Calculated properties

Calculations on rhombohedral ordered Mg0.5Zn0.5O (R3m, no. 160) (-3% [11-20] uniaxial strain) with DFT-LDA yield a calculated smallest direct gap of 1.599 eV. Experimentally, Mg0.5Zn0.5O (alloy, P63mc) has a band gap of 4.5 eV (film).
With GGA-PBEsol, we obtain for ZrV2Ru3 (P4/mmm) a ΔEf of -0.33 eV atom⁻¹.
With EV93, we obtain for orthorhombic ordered Mg0.875Hg0.125O (Cmmm, no. 65) a mh* (harmonic average over directions) of 1.422 mₑ.
Calculations on orthorhombic Ti4TaV3Mn2 (Amm2, no. 38) (+1% [100] uniaxial strain) with r²SCAN yield a lowest ω_opt(Γ) (< 0 if imaginary) of 82.77 cm-1.
With DFT-LDA, we obtain for trigonal ordered AlP0.875As0.125 (P3m1, no. 156) (remark: doubtful: it includes the strain energy of another functional's geometry) a ΔEf of -0.61 eV atom⁻¹.
With DFT-LDA, we obtain for tetragonal SrCu2O2 (I4_1/amd, no. 141) a calculated smallest direct gap of 1.823 eV. Experimentally, SrCu2O2 (I41/amd) has a band gap of 3.3 eV (298 K).
Calculations on LaY3Pd4O10 (Pm) (-2.4% biaxial strain in the (001) plane) with PBE0 yield a calculated E_gap of 3.84 eV.
With r²SCAN, we obtain for orthorhombic Al2SiO5 (Cmcm, no. 63) (constrained to the Al2TiO5 lattice) a lowest ω_opt(Γ) (< 0 if imaginary) of 112.4 cm-1, a one-third of the trace of the high-frequency dielectric tensor of 3.045 and an orientationally averaged refractive index in the long-wavelength limit of 1.745. When unstrained Al2SiO5 (sillimanite, Pnma) is measured, the refractive index is 1.65 (average over directions).
With MACE-MPA-0 (machine-learned potential), we obtain for monoclinic La3YAl4S12 (Pm, no. 6) a volume of 20.4 Å³/atom.
With HSE, we obtain for tetragonal Mg2TiAl (P4/mmm, no. 123) a D(E) averaged from about 0.2 eV below to about 0.2 eV above EF of 0.422 states/eV per atom, an average band velocity magnitude at EF of 4.956 10⁵ m/s, a polycrystalline shear modulus in the Voigt-Reuss-Hill approximation of 47.87 GPa, a Hill Young's modulus EH of 118.1 GPa, a second-order elastic constant C11 of 108.0 GPa and a second-order elastic constant C12 of 74.73 GPa.
Calculations on TaCo3 (Fmmm) with MGGAC yield a magnetization M of 0.82 μB/atom.
With GGA-PBEsol, we obtain for trigonal LaAgCdSb2 (P3m1, no. 156) (at a pressure of 3 GPa) a volume of 26.3 Å³/atom.
Calculations on tetragonal MgY2Li (P4mm, no. 99) with LDA+SOC yield a D(E) averaged from about 0.2 eV below to about 0.2 eV above EF of 1.226 states/eV per atom.
With HSE, we obtain for tetragonal TiIn3 (I4/mmm, no. 139) (remark: without LO-TO splitting) a maximum zone-center phonon frequency (no LO-TO splitting) of 198 cm-1.
With HSE, we obtain for trigonal Sr3OSe2 (P-3m1, no. 164) (constrained to the Sr3OS2 lattice) a calculated smallest direct gap of 3.455 eV.
Calculations on α-GeTe (R3m, no. 160) (+3% [11-20] uniaxial strain) with WC yield a strain energy of 5.385 meV per atom and a uniaxial stress (+ tensile, − compressive) of 2.277 GPa.
Calculations on monoclinic BeCdSe2 (Cm, no. 8) (at a pressure of 1.5 GPa) with r²SCAN (remark: without LO-TO splitting) yield a maximum zone-center phonon frequency (no LO-TO splitting) of 510 cm-1.
Calculations on MnAl2 (P4/mmm) with r²SCAN yield a ρ_calc of 3.693 g/cc, a mean nearest-neighbour distance of 2.524 Å, an a of 4.291 Å, a cell parameter along the c axis of 2.660 Å and an avg. NN distance at the Al site (6 neighbors) of 2.569 Å.
Calculations on Zn3Al2S5Se (R3) with r²SCAN yield a ΔEf of -1.09 eV atom⁻¹.
Calculations on BaAu2SiSe4 (I222) with HSE yield a calculated E_gap of 1.65 eV.
Calculations on Cd2Hg2SSeTe2 (Cmm2) with DFT-LDA yield a calculated E_gap of 0.00 eV.
Calculations on Ta3Ga2B2 (Immm) with GAM yield a D(E) averaged from about 0.4 eV below to about 0.4 eV above EF of 0.338 states/eV per atom.
With HSE, we obtain for triclinic ordered ZnSn0.75Ge0.25N2 (P1, no. 1) (at a pressure of 5 GPa) a d_max from Ge to its first coordination shell of 1.869 Å and a volume change of -2.915 %.
With DFT-LDA, we obtain for tetragonal ordered Cs0.5K0.5HI2 (I422, no. 97) a bulk modulus K of 14 GPa.
Calculations on rhombohedral MoI6 (R-3, no. 148) (at a pressure of 8 GPa) with rVV10 yield a D(E) averaged from about 0.2 eV below to about 0.2 eV above EF of 0.598 states/eV per atom.
Calculations on trigonal GaIn2BAs4 (P3m1, no. 156) with HSE yield a ΔEf of -0.05 eV atom⁻¹.
Calculations on cubic Fe2TaGe (Fm-3m, no. 225) with mBEEF yield a calculated E_gap of 0.00 eV.
With rSCAN, we obtain for CrB-type YGe ((001) in-plane biaxial strain of -0.8%) a D(E) averaged from about 0.2 eV below to about 0.2 eV above EF of 0.469 states/eV per atom, an average band velocity magnitude at EF of 4.856 10⁵ m/s, a strain energy of 1.667 meV per atom and a ⟨σ∥⟩ (tension positive) of -1.523 GPa.
With MS0, we obtain for monoclinic BaAs3 (C2/m, no. 12) (remark: doubtful: it includes the strain energy of another functional's geometry) a ΔEf of -0.73 eV atom⁻¹.
With r²SCAN, we obtain for SrAg2GaGe (I4mm) a ρλ product along [001] of 10.38 10⁻¹⁶ Ω m².
Calculations on monoclinic PoCl (C2/m, no. 12) ((001) in-plane biaxial strain of +2.25%) with HISS yield a calculated E_gap of 1.19 eV.
With revM11, we obtain for hexagonal PF5 (P6_3/mmc, no. 194) a calculated smallest direct gap of 15.62 eV.